According to optB88-vdW, the (001) surface of In [I4/mmm] (18.3 Å film) has an E_surf of 0.53 J/m2. Experiment gives In (I4/mmm) a mean surface energy of 0.674 J/m² (high temperature, near melting point).

At the r²SCAN level, monoclinic Ge₃SiO₈ [P2] shows a unit-cell edge length a of 4.256 angstrom, a lattice constant b of 5.260 angstrom and a c of 4.706 angstrom.

At the HSEsol level, SiC [P3m1] shows a calculated largest eigenvalue gap in the neighborhood of the Fermi level of 2.602 eV and a calculated HOMO-LUMO gap of 2.602 eV. In experiments on SiC (3C), the band gap is 2.3 eV (indirect; same value listed for 0 K and room temperature).

According to PET-OMat-S (machine-learned potential), orthorhombic Co₃NiCu (010) [Imm2] (film thickness 5.3 Å) has an E_surf of 2.34 J/m2.

At the HSE03 level, a 2D form of trigonal SnSSe [P3m1] (5L) shows a calculated energy band gap of 1.13 eV. As measured, SnSSe (alloy, P-3m1) has a band gap of 1.59 eV (nanostructure, diffuse reflectance).

At the PBE+D3 level, neutral antisite gallium on the antimony sublattice (site 3 of 6) in monoclinic GaAl₅Sb₆ [Pm] (relative to the pure elements, supercell of 24 atoms) (remark: doubtful: it includes the strain energy of another functional's geometry) shows an E_f of 1.69 eV.

According to HSE06@PBE, the (010) surface of InAl3As4 [Cm] (6.1 Å film) has a calculated minimum direct energy gap of 1.007 eV.

According to HSE06@PBE, monoclinic gallium(III) sulfide (010) [Cc] (film thickness 13.1 Å) has a calculated minimum direct energy gap of 2.730 eV. Experiment gives bulk Ga2S3 (Cc) a band gap of 3.2 eV.

At the PBEsol level, the (100) surface of monoclinic GaAlO3 [C2/m] (5.9 Å film) shows a CBM depth below vacuum of 4.03 eV.

According to HSE06, rocksalt sodium iodide (110) (film thickness 9.1 Å) has a calculated minimum direct energy gap of 4.283 eV. In the lab, bulk NaI (Fm-3m) shows a band gap of 5.9 eV.

At the HSE06 level, monoclinic TaNbAs₂O₁₀ [Pm] shows a calculated largest eigenvalue gap in the neighborhood of the Fermi level of 2.917 eV and a calculated HOMO-LUMO gap of 2.917 eV.

At the r²SCAN level, the (11-20) surface of InAl2As3 [P3m1] (4.1 Å film) shows a CBM depth below vacuum of 3.57 eV.

According to PBEsol, monoclinic TaWSi₄ (100) [C2/m] (film thickness 16.0 Å) has a work function Φ of 4.30 eV.

At the PBE+D3(BJ) level, a sheet of BiGaCS [R3m] (1 layer) (remark: doubtful) shows a valence band maximum below the vacuum level of 6.14 eV.

According to PBEsol, a 2D form of AlGaTe₂ has a valence band maximum below the vacuum level of 4.97 eV.

At the PBE level, substitutional phosphorus on the selenium site (site 1 of 2) in monoclinic Cd₃S₂Se [Cm] (1 in every 6 substituted) shows a calculated largest eigenvalue gap in the neighborhood of the Fermi level of 0.812 eV and a calculated HOMO-LUMO gap of 0.000 eV.

According to PBEsol, B1 lead(II) sulfide (001) (film thickness 14.7 Å) has a valence band maximum below the vacuum level of 4.27 eV. Experimentally, PbS (Fm-3m) has an ionisation energy of 5 eV (photoemission threshold).

According to PBEsol, orthorhombic FeCoB₂ (100) [Pmn2₁] (film thickness 6.0 Å) has a total magnetic moment per atom of 0.29 Bohr magnetons per atom.

According to WC, the (010) surface of TiPdSi2 [P21/m] (7.0 Å film) has an E_surf of 1.63 J/m2.

At the PBE level, substitutional lithium on the zinc site in trigonal BeZnO₂ [P3m1] (1 in every 9 substituted) shows a calculated largest eigenvalue gap in the neighborhood of the Fermi level of 2.475 eV and a calculated HOMO-LUMO gap of 0.000 eV.

At the PBE level, the (11-20) surface of w-BN [P63mc] (3.8 Å film) shows an avg. NN distance rNN of 1.461 angstrom, an extent of the slab's atomic coordinates along the surface normal of 2.534 angstrom and a minimum nearest-neighbour distance of 1.417 angstrom.

According to PBE, substitutional chlorine on the oxygen site in hexagonal Cs₃CuO [P6₃/mmc] (1 in every 6 substituted) (remark: doubtful) has a total magnetization of the cell of 0.003 μB and a highest spin moment of any atom of 0.000 μB.

At the MACE-MPA-0 (machine-learned potential) level, MgCd2Zn3O6 [P31m] shows an average volume per atom of 13.8 A^3/atom.

According to PBEsol, tetragonal ScAg₂ (001) [I4/mmm] (film thickness 17.9 Å) has a density of electronic states g(E) within roughly 0.2 eV on either side of the Fermi level of 0.661 states/eV per atom.

According to HSE06@PBE, the (001) surface of alpha-cristobalite SiO2 [P41212] (5.3 Å film) has a CBM depth below vacuum of 4.12 eV. Experiment gives SiO2 (phase not stated) an electron affinity of 0.9 eV.

According to PBEsol, a (001)-oriented film of indium(I) iodide (thickness of about 12 Å, with substitution of the outermost In by Au) has a valence band maximum below the vacuum level of 5.48 eV.

According to mBJ, monoclinic magnesium metagermanate [Cm] has a calculated largest eigenvalue gap in the neighborhood of the Fermi level of 1.734 eV and a calculated HOMO-LUMO gap of 1.734 eV. As measured, MgGeO3 (Pbca) has an optical gap of 5.68 eV (polycrystal, 295 K, diffuse reflectance).

At the r²SCAN level, a neutral Nb vacancy (site 1 of 2) in TaNbN2 [Cm] (24-atom cell) shows a mean outward displacement of first-shell atoms from the defect site of 0.127 angstrom and a maximum displacement of a host atom from its unrelaxed position of 0.155 angstrom.

At the PBE level, substitutional arsenic on the selenium site in rhombohedral Pb₄S₃Se [R-3m] (1 in every 4 substituted) shows a calculated HOMO-LUMO gap of 0.000 eV.

According to r2SCAN+rVV10, a sheet of CdI2-type FeBr2 [P-3m1] (2 layers) has a density of electronic states g(E) within roughly 0.2 eV on either side of the Fermi level of 0.812 states/eV per atom, a spin polarization near EF of -100 % and a highest spin moment of any atom of 3.577 μB.

According to PBEsol, orthorhombic GeSnO₄ (100) [Cmmm] (film thickness 9.8 Å) has a valence band maximum below the vacuum level of 7.77 eV.

At the LDA level, a (110)-oriented film of CuZn (thickness of about 8 Å, with substitution of the outermost Cu by Ti) shows a density of electronic states g(E) within roughly 0.2 eV on either side of the Fermi level of 1.071 states/eV per atom.